Computed values

crystal; symmetry; system; expt.; method; remark; result
MoWVSi6; Fmm2; -; -; PET-MAD-S 1.6 (machine-learned potential); -; formation energy per atom -0.40 eV/atom
Al2ZnNiIr2Ti3; Amm2; -; -; HSE06 hybrid DFT; -; formation energy per atom -0.82 eV/atom
Al2BaSiSe6; P1; +2.4% equibiaxial strain in (010); -; DFT (PBEsol); -; "strain energy 4.915 meV atom⁻¹; average in-plane stress (tensile positive) 1.209 GPa"
PdBa3As4; Immm; -; -; PET-OMAD-S (machine-learned potential); -; B0 48 GPa
ordered InP0.5As0.5; P21/m; -; -; r2SCAN meta-GGA; -; calculated band gap 0.53 eV
α-WO3; P4/ncc; -1.5% [110] uniaxial strain; unstrained WO3 (P21/c): smallest direct gap 3.5 eV (direct optical gap, photoelectrochemical); DSH; -; calculated min. direct gap 3.101 eV
Ni3Pd; I4/mmm; -; -; EAM (force field); -; "Hill shear modulus 59.71 GPa; Young's modulus (Voigt–Reuss–Hill average) 159.0 GPa; elastic modulus C11 199.0 GPa; elastic modulus C12 138.4 GPa; elastic modulus C13 133.9 GPa; elastic modulus C33 205.0 GPa"
In6As5N; P31m; -1% biaxial strain in the (10-10) plane; -; DFT (PBEsol); -; volume 25.2 A^3/atom
SrZn2GaGe; I4mm; -; -; HSE06 hybrid DFT; -; B0 58 GPa
Rb2LiN; P-4m2; -; -; r²SCAN+D3(BJ); -; "volumetric mass density 2.929 g cm⁻³; average distance from each atom to its closest neighbor 2.651 Å; length of lattice vector a 3.407 Å; lattice parameter c 9.372 Å; average distance from the Rb site to its first coordination shell 2.892 Å"
IrTi2; I4/mmm; -; -; r²SCAN+SOC; -; volume 15.2 A^3/atom
ordered Mg0.5Zn0.25Cd0.25S; I-4; -; -; PBEsol+D3(BJ); doubtful: it includes the strain energy of another functional's geometry; formation energy per atom -1.12 eV/atom
IF3; Cmc21; pressure: 2 GPa; -; HSE06+D3(BJ); -; volume 16.0 A^3/atom
CuY3S6; P-1; -; -; r²SCAN+D3(BJ)-ATM; -; formation energy per atom -1.85 eV/atom
C15 Ni2Zr; -; -; volume 13.84 Å³/atom (diffraction); EAM (force field); -; volume 13.4 A^3/atom
RhSrGe3; I4mm; -; -; PBEsol+DMFT; -; "max. long-lived d moment (PM state) 0.035 μB; largest instantaneous d-shell magnetic moment 1.136 μB; quasiparticle mass enhancement 1/Z 1.026"